First-principles data

According to DFT-HSE06, Sc3Pb2 (#166) has a mean atomic volume of 26.9 Å³/atom. At the WC level, Ti2PtRuSi2 (#31) shows a density of states within about 0.4 eV of the Fermi energy of 0.675 states/eV per atom. According to r2SCAN+SOC, ZrPtGa (P63/mmc) (+1.5% uniaxial strain along [11-20], other dimensions held) has a density of states within about 0.2 eV of the Fermi energy of 0.556 states/eV per atom, a strain energy per atom of 3.562 meV atom⁻¹ and a uniaxial stress (+ tensile, − compressive) of 4.330 GPa. At the PET-OMAD-S+D3(BJ) (machine-learned potential) level, PdSiS4 (#2) shows a mean atomic volume of 17.0 Å³/atom. According to DFT-HSE06, Y2ZnIn (Fm-3m) (+1.5% biaxial strain in the (110) plane, other dimensions held) has a computed band gap Eg of 0.00 eV. At the DFT (LDA) level, Cs2ZnGeCl6 (Fm-3m) shows a bulk modulus B0 of 43 GPa. At the DFT-PBEsol level, YAgSe2 (C2/m) (+0.5% biaxial strain in the (010) plane) shows a low-frequency dielectric constant of 15.3. At the DFT-r2SCAN level, MoPt8 (I4/mmm) shows a computed band gap Eg of 0.00 eV. At the DFT-PBEsol level, IrO2 (P42/mnm) (-1.2% biaxial strain in the (110) plane) shows a resistivity ρ at 300 K of 7.8 μΩ·cm. When unstrained IrO2 (rutile, P42/mnm) is measured, the resistivity is 49 μΩ cm (300 K). At the DFT-PBEsol level, LiScC (#216) (-1% [111] uniaxial strain) shows a mean atomic volume of 12.1 Å³/atom. At the BEEF-vdW level, Hf2VN3 (#71) shows an E_f of -1.42 eV per atom. At the DFT-PBEsol level, MgCu2S2 (#166) shows a lowest q = 0 optical phonon frequency ν_opt (minus sign if imaginary) of 68.95 cm⁻¹. At the DFT-r2SCAN level, TiCo3Ga4 (P4/mmm) shows a density of states within about 0.2 eV of the Fermi energy of 0.442 states/eV per atom. At the DFT-r2SCAN level, SrPbCdO2ICl (#8) (in the CaPbCdO2ICl lattice) shows a low-frequency dielectric constant of 13.2. According to TPSS, BaSbAsO6 (#149) (under 8 GPa) has a computed lowest direct bandgap of 3.726 eV. According to MACE-MPA-0 (machine-learned potential), SrHg2Ga2 (#139) has an E_f of -0.32 eV per atom. According to DFT-HSE06, ZrGa2Al (#123) has a density of states within about 0.2 eV of the Fermi energy of 0.414 states/eV per atom, a G_VRH of 43.06 GPa, a polycrystalline Young's modulus (Hill) of 113.4 GPa, a C11 of 145.4 GPa, a C12 of 76.38 GPa and a C13 of 77.81 GPa. At the DFT-r2SCAN level, RbF2 (#139) shows a lowest q = 0 optical phonon frequency ν_opt (minus sign if imaginary) of 96.44 cm⁻¹. At the DFT-HSE06 level, chalcopyrite CdSnAs2 (+3% [110] uniaxial strain) shows a strain energy per atom of 5.432 meV atom⁻¹ and a uniaxial stress (+ tensile, − compressive) of 1.941 GPa. At the DFT-HSE06 level, BeGeN2 (#122) shows a computed band gap Eg of 4.47 eV. Measurements on BeGeN2 (Pmc21) find a band gap of 4.9 eV (powder, diffuse reflectance). At the HISS level, β-ZrSi (Cmcm) (-1.2% uniaxial strain along [010]) (remark: without LO-TO splitting) shows a highest Γ-point phonon frequency of 416 cm⁻¹. At the PET-MAD-S 1.6 (machine-learned potential) level, HfTaTi2N4 (Pmm2) shows an E_f of -1.76 eV per atom. According to non-SCC DFTB (tight binding), α-cristobalite SiO2 (#92) (ε_biax = -1% in the (110) plane) has a mean atomic volume of 13.3 Å³/atom. Experiment gives unstrained SiO2 (P41212) a volume of 14.35 Å³/atom (diffraction). According to DFT-PBEsol, SrPt2ZnIn (#119) has an E_f of -0.63 eV per atom. According to DFT-PBEsol, CaInAlCl5F (P1) has a one-third of the trace of the high-frequency dielectric tensor of 3.235 and a n_avg (long-wavelength limit, mean over directions) of 1.799. At the evGW0@r2SCAN level, Na2CdOTe (#123) shows a computed lowest direct bandgap of 0.843 eV and a median optical transition energy E_med of 5.036 eV. According to HISS, Ca4Zr3O10 (#139) has an electron band mass of 0.52 m_e. At the B1WC level, AlBN2 (#115) shows a computed lowest direct bandgap of 4.291 eV. According to DFT-HSE06, CsNaOsO4 (I-4) has an E_f of -1.30 eV per atom. At the DFT (LDA) level, Ti2Te (#194) shows a density of states within about 0.2 eV of the Fermi energy of 0.692 states/eV per atom. According to DFT-PBEsol, CaCu2SiSe2Te2 (#5) (remark: doubtful: it relaxed to a cell whose proportions differ from the given one's by over 8%; without LO-TO splitting) has a highest Γ-point phonon frequency of 381 cm⁻¹. According to DFT-r2SCAN, ZnPtH6 (#148) has a lowest q = 0 optical phonon frequency ν_opt (minus sign if imaginary) of 37.09 cm⁻¹.